A sheet of ZrNCl was studied in CHGNet 0.3.0 (machine-learned potential) (remark: without LO-TO splitting), where its highest optical phonon frequency at Γ equals 450 cm-1. Within DFT (PBE), orthorhombic Al2B3N4P [Imm2] (remark: without LO-TO splitting) is found to have a highest optical phonon frequency at Γ of 995 cm-1. Within DFT (PBEsol), cubic CaY2Se4 [Fd-3m] (remark: without LO-TO splitting) is found to have a highest optical phonon frequency at Γ of 222 cm-1. Within DFT (PBE), hexagonal lanthanum(III) oxide (under uniaxial strain of +2% in the [0001] direction, other dimensions fixed) (remark: without LO-TO splitting) is found to have a highest optical phonon frequency at Γ of 417 cm-1. As measured, unstrained La2O3 (P-3m1) has a highest zone-centre phonon of 408 cm⁻¹ (single crystal, Raman spectroscopy).